DFT results

Within BEEF-vdW, Pb2ZnSnS4 (space group Pmm2, No. 25) (remark: doubtful: the gap is so narrow that the bands may be crossed or inverted) is found to have a computed min. direct gap of 0.217 eV. Within r2SCAN, CrMo2Ir6Zn3 (space group Cmmm, No. 65) is found to have a crystallographic density Dx of 15.83 g/cc, a mean nearest-neighbor separation of 2.633 Å, an a-axis lattice constant of 3.948 Å, a unit-cell edge length b of 11.85 Å, a lattice constant c of 7.147 Å and an average distance between Mo and its 12 nearest neighbours of 2.717 Å. Within r2SCAN, Ti6GaSi (space group Pm-3) is found to have a formation energy of -0.40 eV per atom. Within LDA, Ba3La (space group Pmm2, No. 25) is found to have an electronic density of states near the Fermi level (within about 0.2 eV) of 1.744 states/eV per atom. RbAuTeSe2 (space group C2/c, No. 15) was studied in PBEsol, where its V/N equals 30.2 Å^3/atom. NbPtSi (space group P63mc) was studied in PET-OMat-S (machine-learned potential), where its V/N equals 15.9 Å^3/atom. In experiments on NbPtSi (Pnma), the volume is 15.00 Å³/atom (diffraction). Within PBEsol, MnZnSe2 (space group R-3m, No. 166) (remark: not the ground state; without LO-TO splitting) is found to have a maximum zone-center phonon frequency (no LO-TO splitting) of 204 cm^-1. KBr2 (space group C2/m) (+1.5% biaxial strain in the (100) plane) was studied in r2SCAN, where its lowest optical phonon frequency at Γ (imaginary shown as negative) equals 30.17 cm^-1. Nb2Mo2V3CrC4 (space group I4mm, No. 107) was studied in PBEsol, where its formation energy equals -0.31 eV per atom. Within PBEsol+U+SOC, SrFeCoP2 (space group I-4m2, No. 119) is found to have a computed Eg of 0.00 eV. Within LAK, VMoAs2 (space group P-3m1, No. 164) is found to have an electronic density of states near the Fermi level (within about 0.2 eV) of 0.560 states/eV per atom and an average Fermi velocity of 3.316 10⁵ m/s. Within r2SCAN, BaPdP (space group P6_3/mmc, No. 194) is found to have a V/N of 24.4 Å^3/atom.